Computed values

According to DFT-PBEsol, Au₃Ni₃Sn₂ (R3̄m, No. 166) has a density of 13.17 g/cm³, a mean distance to the nearest neighbour of 2.582 Å, a lattice constant a of 4.311 Å, a lattice constant c of 23.61 Å and a mean distance from the Ni site to its first shell of neighbours of 2.699 Å.

At the DFT-PBE level, Zr4Mo2BN (P-3m1) shows a theoretical band gap of 0.00 eV.

According to SevenNet-0+D3(BJ) (machine-learned potential), La₂O₆SrZr (P2₁/c, No. 14) (remark: without LO-TO splitting) has a highest zone-center phonon frequency of 641 cm-1.

At the DFT-PBEsol level, O₆PbSrTi₂ (P4mm, No. 99) (remark: doubtful: it includes the strain energy of another functional's geometry) shows a formation energy of -2.78 eV/atom.

At the PBE0@PBE level, PbH2 (Pnma) shows a theoretical band gap of 1.95 eV.

According to DFT-PBEsol, epsilon-CoSi (-3% (001) biaxial strain, out-of-plane dimension fixed) has an energy relative to the unstrained cell of 37.70 meV/atom and a mean in-plane stress, positive in tension of -20.45 GPa.

At the revPBE level, A-type Y2O3 (P-3m1) (+0.5% biaxial strain in the (0001) plane) shows a mean electron effective mass of 0.81 m_e.

As measured, unstrained PTa (I41md) has a highest zone-centre phonon of 411 cm⁻¹ (single crystal, Raman at room temperature). According to DFT-PBEsol, PTa (I4₁md, No. 109) (-0.8% [100] uniaxial strain) (remark: without LO-TO splitting) has a highest zone-center phonon frequency of 410 cm-1.

According to SCAN, AlCV₂ MAX phase (-1% biaxial strain parallel to (0001)) has a density of states within about 0.2 eV of the Fermi level of 0.525 states/eV per atom.

At the optB88-vdW level, CHfNZr (P3m1, No. 156) shows an elastic Debye temperature of 552.6 K.

According to DFT (LDA), Ag₂NbO₆Ta (R3, No. 146) has a mean electron effective mass of 0.57 m_e.

According to DFT-PBE, Cu3Ag3Sn2 (P4mm) has a volume of 17.4 Å³/atom.

At the DFT-PBE level, O₆Pb₂TiZr (Fm3̄m, No. 225) shows a theoretical smallest direct gap of 2.494 eV.

At the DFT-PBEsol level, CHf₅N₄ (I4/mmm, No. 139) (-1.5% [110] uniaxial strain) shows a density of states within about 0.2 eV of the Fermi level of 0.277 states/eV per atom.

At the MS2 level, As₃In₄P (P4̄3m, No. 215) (+0.8% [111] uniaxial strain) shows an energy relative to the unstrained cell of 0.525 meV/atom and a uniaxial stress, positive in tension of 0.776 GPa.

According to DFT-PBEsol, pyrochlore Bi₂O₇Sn₂ (Fd3̄m, No. 227) (under an applied pressure of 3 GPa) has a lattice constant a of 10.57 Å, a density of 8.637 g/cm³, a mean distance to the nearest neighbour of 2.124 Å, a shortest distance from O to its first shell of neighbours of 2.063 Å, a longest distance from O to its first shell of neighbours of 2.288 Å and a change in volume of -1.701 %.